DFT results

AuAg₉In₂ in Cmmm
functional: DFT (LDA)
remark: doubtful: it includes the strain energy of another functional's geometry
energy of formation: 0.00 eV/atom

WRe in Cmmm, -2% biaxial strain parallel to (100)
functional: EAM (force field)
lowest optical phonon at the zone centre (negative if imaginary): 127.0 cm⁻¹

Sc₄Ti₃O₁₂ in R3̄
functional: SevenNet-l3i5 (machine-learned potential)
volume: 11.0 Å³/atom

MnCoPd2 in Pmmm, +1% uniaxial strain along [001]
functional: DFT (PBE)
calculated band gap: 0.00 eV

willemite-II silicon nitride in I4̄3d, +2% biaxial strain parallel to (001)
functional: DFT (PBE)
energy relative to the unstrained cell: 8.800 meV/atom
mean in-plane stress, positive in tension: 7.361 GPa

TaCu in Pm3̄m, initial symmetry P4/mmm
functional: DFT (PBEsol)
remark: doubtful: it includes the strain energy of another functional's geometry
energy relative to the CuPt type structure: -85.39 meV/atom

Au₆GaAlH₁₂ in R3̄m, pressure: 1 GPa
functional: rev-vdW-DF2
lattice constant a: 6.659 Å
lattice constant c: 20.53 Å
density: 8.155 g/cm³
mean distance to the nearest neighbour: 1.855 Å
shortest distance from Ga to its first shell of neighbours: 2.359 Å
longest distance from Ga to its first shell of neighbours: 2.601 Å

W₂MoO₉ in Cmmm, [010] axis strained uniaxially by +1.2%
functional: DFT (PBEsol)
lattice constant a: 7.388 Å
lattice constant b: 12.95 Å
lattice constant c: 3.801 Å
density: 5.549 g/cm³
mean distance to the nearest neighbour: 1.904 Å
shortest distance from W to its first shell of neighbours: 1.900 Å

zinc-blende CdS in F-43m, +2% uniaxial strain along [111]
functional: Stillinger-Weber (force field)
energy relative to the unstrained cell: 3.403 meV/atom
uniaxial stress, positive in tension: 2.192 GPa

lithium hydride in Fm3̄m, -3.6% biaxial strain parallel to (111)
functional: GW (G0W0 from PBE)
calculated band gap: 4.76 eV

Sc₃TlN in Pm3̄m
functional: DFT (PBE)
remark: without LO-TO splitting
top optical phonon: 457 cm-1

SiO2 in C2221, -4.5% biaxial strain in the (100) plane, other dimensions held
functional: GLLB-SC
remark: doubtful
hole mass (harmonic mean over directions): 2.112 m_e

Zn₂SnGeN₄ in Pc, [001] axis strained uniaxially by +1.5%
functional: DFT (LDA)
remark: doubtful: the differences between the cells may be largely numerical noise or rounding
hole mass (harmonic mean over directions): 0.291 m_e

KRbSn2I6 in P4/mmm
functional: PET-OMat-S (machine-learned potential)
remark: without LO-TO splitting
top optical phonon: 111 cm-1

CuIn₂SnO₆ in P6̄m2, pressure: 20 GPa
functional: DFT (r2SCAN)
change in volume: -9.056 %

FeNiB₂ in Pmn2₁, [100] axis strained uniaxially by +1.5%
functional: DFT (PBE)
lattice constant a: 3.118 Å
lattice constant b: 5.155 Å
lattice constant c: 3.954 Å
density: 7.114 g/cm³
mean distance to the nearest neighbour: 1.972 Å
shortest distance from Ni to its first shell of neighbours: 2.127 Å

AlB2-type TiB2 in P6/mmm, at 16 GPa
functional: DFT (PBEsol)
volume: 7.9 Å³/atom
expt.: TiB2 (P6/mmm) at ambient pressure: volume 8.55 Å³/atom (diffraction)

Li₆CoMnN₄ in I222, +1.5% biaxial strain parallel to (001)
functional: DFT (PBEsol)
remark: doubtful
volume: 8.8 Å³/atom

Ge7C3 in Imm2
functional: SevenNet-l3i5 (machine-learned potential)
remark: doubtful: it relaxed to a cell whose proportions differ from the given one's by over 8%
lowest optical phonon at the zone centre (negative if imaginary): 65.08 cm⁻¹

SnGeBi₄S₈ in C2/m
functional: DFT (LDA)
volume: 23.4 Å³/atom

TaNbO5 in Pmc21, -1.5% biaxial strain in the (010) plane
functional: DFT (PBE)
calculated band gap: 2.78 eV

RuSi₂ in Fm3̄m
functional: DFT (PBE)
volume: 15.6 Å³/atom

H₃TeCCl₃ in P2₁/c, [010] axis strained uniaxially by -2%
functional: PET-MAD-S 1.6+D3(BJ) (machine-learned potential)
volume: 18.7 Å³/atom
expt.: unstrained H3TeCCl3 (P21/c): volume 18.84 Å³/atom (diffraction)

Al₂TeSe in R3m
functional: PBE+D3
mean electron mass: 0.37 m_e